Computed values

HfSe$_{3}$Ti (R$\bar{3}$, No. 148) by r2SCAN+rVV10 -> V/N 22.5 A^3/atom
Nb2MoTe4 (P21/m) by r2SCAN+rVV10 -> V/N 25.6 A^3/atom
CaCu$_{4}$O$_{3}$ (Pmma, No. 51) by r²SCAN -> V/N 11.8 A^3/atom
FePt3 (I4/mmm) by r²SCAN -> V/N 14.7 A^3/atom [measured: FePt3 (Pm-3m): volume 14.42 Å³/atom (diffraction)]
rubidium metaphosphate (RbPO$_{3}$) (Cmcm, No. 63) by r²SCAN -> V/N 16.4 A^3/atom [measured: RbPO3 (P21/c): volume 16.50 Å³/atom (diffraction)]
La2GeTe4 (P21/m) by r2SCAN+rVV10 -> V/N 33.1 A^3/atom
Al$_{2}$C$_{3}$Nb (P$\bar{3}$m1, No. 164) by r2SCAN+rVV10 -> V/N 11.2 A^3/atom
MnN$_{2}$Zr (P3m1, No. 156) by r²SCAN -> V/N 12.5 A^3/atom
rocksalt germanium monoselenide (Fm$\bar{3}$m, No. 225) by PBEsol -> V/N 21.5 A^3/atom [measured: GeSe (Pnma): volume 22.57 Å³/atom (diffraction)]
AuBiW$_{5}$ (P4mm, No. 99) by r²SCAN -> V/N 18.6 A^3/atom
CoNSr (Cmcm, No. 63) by r²SCAN -> V/N 18.7 A^3/atom
AgBiRuO4 (P1) by r2SCAN+rVV10 -> V/N 13.2 A^3/atom